| compound | symmetry | system | theory | remark | result | observed |
|---|---|---|---|---|---|---|
| LaHfRh2 | P4/mmm | (110) surface, 4.6 Å film | PET-MAD-S 1.6 (machine-learned potential) | - | surface energy σ 1.24 J/m^2 | - |
| Ta3Nb4N7 | I4/mmm, no. 139 | boron substituting for nitrogen (B_N) (site 4 of 4), with 7.14% boron | DFT-r2SCAN | - | length of lattice vector a 3.095 Å; lattice constant c 31.58 Å; mean distance between the dopant and its 6 nearest neighbours 2.179 Å; atomic volume change ΔΩ/Ω0 0.878 % | - |
| Sr2MgAg3Bi4 | P-4m2, no. 115 | - | DFT-PBEsol | - | electronic DOS in a window of about ±0.4 eV centered on the Fermi energy 0.185 states/eV per atom | - |
| Ba5Sb4 | P21/c, no. 14 | sulfur substituting for antimony (S_Sb) (7-fold site), site fraction 1/16 | DFT-PBEsol | - | total spin moment per cell 1 μ_B | - |
| (001)-oriented Cs2Po5 surface | C2/m, no. 12 | slab thickness = 5.3 Å | DFT-r2SCAN | - | surface energy σ 0.17 J/m^2 | - |
| MgNiP2O7 | C2, no. 5 | sulfur substituting for oxygen (S_O) (site 1 of 4), site fraction 1/21 | GAM | doubtful | calculated largest spacing between adjacent energy levels near the Fermi level 2.466 eV | - |
| GaAl3N4 | P-4m2, no. 115 | cadmium substituting for aluminum (Cd_Al) (site 2 of 2), site fraction 1/24 | DFT-PBEsol | - | calculated largest spacing between adjacent energy levels near the Fermi level 2.858 eV; calculated electronic gap between occupied and empty levels 0.000 eV | GaAl3N4 (alloy, P63mc): band gap 5.2 eV (film, doped, 295 K, photoluminescence) |
| In2Ga3As4Sb | I-4m2, no. 119 | - | DFT-PBEsol | - | lowest q = 0 optical phonon frequency ν_opt (minus sign if imaginary) 32.17 1/cm | - |
| Ag3PSe4 | Pmn21, no. 31 | gallium substituting for phosphorus (Ga_P), site fraction 1/4 | DFT-r2SCAN | - | calculated largest spacing between adjacent energy levels near the Fermi level 0.923 eV; calculated electronic gap between occupied and empty levels 0.000 eV | - |
| MgAu14Al | P4/mmm, no. 123 | neutral gold-site vacancy (V_Au) (site 5 of 5), 32-atom supercell, elemental reference states | DFT-r2SCAN | - | E_f 0.47 eV | - |
| LiRhSe2 | P-3m1, no. 164 | neutral argon interstitial (Ar_i), 36-atom simulation cell | MGGAC | - | threshold energy for strong absorption (10 per micrometer) 1.520 eV; R(589 nm) 39.85 %; optical extinction coefficient at a wavelength of 589 nm 1.519; real refractive index (193 nm) 2.054 | - |
| AlSn4 | - | slab cut parallel to the (001) plane, ca. 13 Å thick | DFT-PBEsol | doubtful | electronic DOS in a window of about ±0.2 eV centered on the Fermi energy 0.488 states/eV per atom | - |